| Crystal | Space group | Case | Functional | Remark | Cell volume per atom [Å^3/atom] | expt. |
|---|---|---|---|---|---|---|
| NaCaIn<sub>3</sub>P<sub>4</sub> | #215 | - | PBE+D4 | - | 26.4 | - |
| CSn3O8 | R3m | - | GGA-PBEsol | - | 22.6 | - |
| HfZr<sub>2</sub>TiSe<sub>8</sub> | #160 | at 2 GPa | MACE-MPA-0 (machine-learned potential) | - | 21.1 | - |
| RuNi<sub>3</sub>Sn<sub>4</sub> | #146 | - | GGA-PBE | - | 16.7 | - |
| Al<sub>4</sub>AsSb<sub>3</sub> | #121 | - | PET-OMAD-S (machine-learned potential) | - | 27.4 | - |
| TeMoO<sub>6</sub> | #123 | - | PET-MAD-S 1.6 (machine-learned potential) | - | 13.6 | - |
| Ir2PtRuSi4 | Pm | - | GGA-PBEsol | - | 14.0 | - |
| Bi<sub>2</sub>Sb<sub>2</sub>S<sub>3</sub>Te<sub>3</sub> | #8 | biaxial ε<sub>∥</sub> = -2%, (010) plane | MACE-MPA-0+D3(BJ) (machine-learned potential) | - | 28.2 | - |
| Sr2RuSnO6 | P4/mmm | at 8 GPa | GGA-PBE | not the ground state | 12.6 | - |
| HgSnS2 | P4/mmm | - | GGA-PBEsol | - | 21.8 | - |
| HfNb<sub>2</sub>TiSi<sub>8</sub> | #8 | - | r²SCAN | - | 15.1 | - |
| CoNiSi<sub>4</sub> | #166 | - | PET-OMat-S (machine-learned potential) | - | 13.0 | - |
| MoTaTe<sub>4</sub> | #187 | - | rev-vdW-DF2 | - | 26.1 | - |
| Ge<sub>5</sub>SiP<sub>6</sub> | #8 | - | PET-OMAD-S+D3(BJ) (machine-learned potential) | - | 18.4 | - |
| CsGeVO4 | Pnma | - | PBE+U | - | 19.9 | - |
| Cu2O | Pn-3m | +4.5% biaxial strain in the (001) plane | r²SCAN | - | 13.0 | unstrained Cu2O (Pn-3m): volume = 12.96 Å³/atom (diffraction) |
| Al3As2Sb | Imm2 | - | PBE+D3(BJ) | - | 24.7 | - |
| VNi3GeSi3 | Pm | - | PET-OMat-S (machine-learned potential) | - | 13.0 | - |
| CuPt-ordered InGaAs<sub>2</sub> | #160 | - | GGA-PBEsol | - | 25.5 | - |
| β-CsCl | - | at 4 GPa | PET-MAD-S 1.6+D3(BJ) (machine-learned potential) | - | 35.2 | CsCl (Fm-3m) at ambient pressure: volume = 43.24 Å³/atom (diffraction) |
| GaIn<sub>3</sub>O<sub>6</sub> | #8 | biaxial ε<sub>∥</sub> = +0.8%, (001) plane | PET-OMAD-S (machine-learned potential) | - | 12.5 | - |
| Ti2SeS | Imm2 | -0.75% biaxial strain in the (100) plane | LDA | - | 14.9 | - |
| CuPt-ordered GaAlAs<sub>2</sub> | - | - | GGA-PBEsol | - | 23.0 | - |
| Ag<sub>2</sub>CuSn | #156 | - | SCAN | - | 17.8 | - |